First-principles data

compound  symmetry  case  theory  cell volume per atom [A^3/atom]  expt.
H<sub>4</sub>TiZr  C2/m  -  GGA-PBE  8  -
AlN<sub>3</sub>Ti<sub>4</sub> MAX phase  -  ε_[0001] = +3%, uniaxial  GGA-PBEsol  11  unstrained AlN3Ti4 (P63/mmc): volume 11.33 Å³/atom (diffraction)
TaW<sub>2</sub>  P-3m1  -  GGA-PBEsol  16  -
19H-SiC  P3m1  +2.4% biaxial strain in the (0001) plane  Vashishta (force field)  11  unstrained SiC (P3m1): volume 10.34 Å³/atom (diffraction)
CdS<sub>2</sub>Zn  P3m1  -4.5% isotropic strain within the (0001) plane  Stillinger-Weber (force field)  21  -
DyNi₉Au₂  No. 194  -  GGA-PBE  13  -
N<sub>6</sub>Ta<sub>2</sub>Ti<sub>3</sub>V  Amm2  -  PET-OMat-S (machine-learned potential)  10  -
titanium  Im-3m  -  GGA-PBEsol  16  volume 17.68 Å³/atom (298 K, diffraction)
CoAg  P3m1  -0.5% biaxial strain in the (0001) plane  EAM (force field)  14  -
CuAu-ordered copper indium sulfide  P-4m2  -  PET-OMAD-S (machine-learned potential)  21  CuInS2 (I-42d): volume 21.04 Å³/atom (diffraction)
Bi<sub>2</sub>Pt<sub>8</sub>Te  P4/mmm  P = 4.5 GPa  GGA-PBEsol  18  -
NaCl-type cadmium telluride  -  -  PET-OMAD-S (machine-learned potential)  27  CdTe (F-43m): volume 34.01 Å³/atom (diffraction)